orthorhombic Ca2TaNO3 in Cmcm, no. 63
functional: DFT (PBEsol)
average volume per atom: 13.5 Å³ per atom

indium monotelluride-I
functional: HSE06 hybrid DFT
calculated energy gap: 0.33 eV
expt.: band gap 0.22 eV (polycrystal, optical absorption)

MgGeN2 in R-3m, -2% biaxial strain in the (10-10) plane
functional: r2SCAN meta-GGA
average volume per atom: 9.1 Å³ per atom

beta-gallium oxide in C2/m, no. 12, +2% (001) biaxial strain, out-of-plane dimension fixed
functional: B3PW91
calculated energy gap: 4.04 eV
expt.: unstrained Ga2O3 (monoclinic, C2/m): band gap 4.9 eV

trigonal AlAsSnSe in P3m1, no. 156
functional: mTASK
calculated minimum direct band gap: 2.248 eV

rhombohedral SrVF6 in R-3m, no. 166
functional: AM05
heat of formation: -3.36 eV/atom

RbAsTe2 in R3m
functional: DFT (PBEsol)
average volume per atom: 32.8 Å³ per atom

tetragonal NdPdGa6 in P4/mmm, no. 123
functional: PBEsol+U+SOC
calculated energy gap: 0.00 eV

BaCu2In in Pmma
functional: AM05
remark: doubtful: it includes the strain energy of another functional's geometry
heat of formation: -0.10 eV/atom

tetragonal CuAuGa2S4 in I-4, no. 82
functional: r2SCAN+rVV10
remark: doubtful: it includes the strain energy of another functional's geometry
heat of formation: -0.62 eV/atom

Li2HgSe in Fm-3m
functional: DFT (PBEsol)
remark: without LO-TO splitting
ω_max(Γ): 252 cm⁻¹

triclinic BeZn3Cd2S4Se2 in P1, no. 1
functional: r2SCAN meta-GGA
mass per unit volume: 4.665 g/cm³
mean nearest-neighbor separation: 2.303 Å
unit cell dimension a: 6.349 Å
cell parameter along the b axis: 6.765 Å
c-axis length: 6.820 Å
mean nearest-neighbour (NN) distance of beryllium for a coordination number of 4: 2.170 Å

orthorhombic BaSnO2 in Pmmn, no. 59
functional: DFT (PBEsol)
hole effective mass (harmonic mean over directions): 1.660 m_e

tetragonal CaLa2Mg in P4/mmm, no. 123
functional: HSE06 hybrid DFT
remark: doubtful: it includes the strain energy of another functional's geometry
heat of formation: -0.04 eV/atom

tetragonal WNi3Mg2 in P4/mmm, no. 123
functional: DFT (PBEsol)
density of states within about 0.2 eV of the Fermi energy: 0.574 states/eV per atom
Hill-averaged shear modulus GH: 70.65 GPa
E_Hill: 180.5 GPa
C11: 259.2 GPa
C12: 58.15 GPa
C13: 105.7 GPa

tetragonal Sr3CaHg2Ge2 in P-4m2, no. 115
functional: r2SCAN meta-GGA
mass per unit volume: 6.173 g/cm³
mean nearest-neighbor separation: 3.309 Å
unit cell dimension a: 5.467 Å
c-axis length: 7.645 Å
mean nearest-neighbour (NN) distance of strontium for a coordination number of 8: 3.354 Å
mean nearest-neighbour (NN) distance of calcium for a coordination number of 8: 3.284 Å